{"compound": "MgCe", "space_group": "Pm-3m, #221", "system": "+2.4% strain applied along the [001] axis", "method": "MS2", "average electron speed at the Fermi level [10⁵ m/s]": 0.874, "E_strain [meV atom⁻¹]": 0.886, "tension-positive uniaxial stress [GPa]": 0.567}
{"compound": "Cs6PAs", "space_group": "P-6m2, #187", "method": "LDA", "remark": "doubtful: it includes the strain energy of another functional's geometry", "ΔHf [eV atom⁻¹]": -0.3}
{"compound": "GaCl", "space_group": "R-3m, #166", "method": "PBE+D2", "theoretical bandgap [eV]": 1.6}
{"compound": "GaNi2PO6", "space_group": "Cmcm, #63", "method": "PBE+U", "magnetic moment per atom [Bohr magnetons per atom]": 0.0}
{"compound": "SnZnCu2Se4", "space_group": "Pmm2, #25", "method": "GGA-PBEsol", "remark": "doubtful: it includes the strain energy of another functional's geometry", "ΔE vs. I-42m order [meV atom⁻¹]": 24.40}
{"compound": "VHfO4", "space_group": "Pmn21, #31", "method": "CHGNet 0.3.0 (machine-learned potential)", "bulk modulus B [GPa]": 141}
{"compound": "monoclinic NaOH", "space_group": "P21/m", "method": "GGA-PBEsol", "volume per atom [Å^3/atom]": 10, "experimental value": "volume = 10.98 Å³/atom (diffraction)"}
{"compound": "CuMgPCl", "space_group": "Pmm2, #25", "system": "-0.75% strain applied along the [100] axis", "method": "SevenNet-0 (machine-learned potential)", "E_strain [meV atom⁻¹]": 0.096, "tension-positive uniaxial stress [GPa]": -0.201}
{"compound": "ScTiTaO6", "space_group": "P42nm", "method": "MACE-MPA-0+D3(BJ) (machine-learned potential)", "volume per atom [Å^3/atom]": 11}
{"compound": "Co2PtNi2", "space_group": "R-3m", "system": "+0.8% biaxial strain in the (0001) plane", "method": "PET-OMat-S (machine-learned potential)", "volume per atom [Å^3/atom]": 12}
{"compound": "K2NiF4-type SnBa2O4", "system": "+3% biaxial strain parallel to (110)", "method": "MACE-MPA-0 (machine-learned potential)", "volume per atom [Å^3/atom]": 18, "experimental value": "unstrained SnBa2O4 (I4/mmm): volume = 16.17 Å³/atom (diffraction)"}
{"compound": "Ti2TaC2Si", "space_group": "P-6m2, #187", "system": "+1.6% strain applied along the [11-20] axis", "method": "AM05", "DOS within ~0.4 eV of EF [states/eV per atom]": 0.355}
{"compound": "SrPSe3", "space_group": "P21/c, #14", "system": "-1.5% biaxial strain parallel to (001)", "method": "GGA-PBE", "longest Sr bond length in the first coordination shell [Å]": 3.415, "strain perpendicular to the (001) plane [%]": 1.546}
{"compound": "NaBiSe2", "space_group": "R-3m", "method": "TASK", "theoretical bandgap [eV]": 2.2}
{"compound": "Na5Cl4Br", "space_group": "R-3m, #166", "system": "-1.2% biaxial strain parallel to (11-20)", "method": "GGA-PBEsol", "volume per atom [Å^3/atom]": 23}
{"compound": "beta-GaS", "space_group": "P63/mmc", "system": "+3% biaxial strain in the (0001) plane", "method": "PBE+D3(BJ)", "E_strain [meV atom⁻¹]": 14.51, "mean in-plane normal stress in the tension-positive convention [GPa]": 3.572}
{"compound": "WNbCSi", "space_group": "Pmm2, #25", "method": "MACE-MPA-0 (machine-learned potential)", "volume per atom [Å^3/atom]": 13}
{"compound": "CaRu2ZrO6", "space_group": "R32", "method": "GGA-PBE", "theoretical bandgap [eV]": 0.0}
{"compound": "OsLiO3", "space_group": "R-3c, #167", "method": "r2SCAN+SOC", "volume per atom [Å^3/atom]": 10}
{"compound": "Na2CO3", "space_group": "P63/mmc", "system": "+4.5% biaxial strain in the (0001) plane", "method": "r²SCAN", "theoretical minimum direct energy gap [eV]": 3.804}
{"compound": "rock-salt YN", "space_group": "Fm-3m, #225", "system": "+0.8% strain applied along the [110] axis", "method": "GGA-PBE", "volume per atom [Å^3/atom]": 15, "experimental value": "unstrained YN (Fm-3m): volume = 14.65 Å³/atom (diffraction)"}
{"compound": "cubic perovskite PbKCl3", "method": "PBE0@PBE", "theoretical bandgap [eV]": 3.5}
{"compound": "LiGaAsCl", "space_group": "I212121", "system": "+1% biaxial strain in the (010) plane", "method": "GGA-PBE", "volume per atom [Å^3/atom]": 24}
{"compound": "PbZrO2Se", "space_group": "P4/mmm", "system": "at 2.5 GPa", "method": "GLLB-SC", "theoretical bandgap [eV]": 1.8}